Computed values

compound; space group; method; volume [Å³/atom]; experiment
zinc-blende GaP; #216; PBE0; 20.4; volume = 20.24 Å³/atom (diffraction)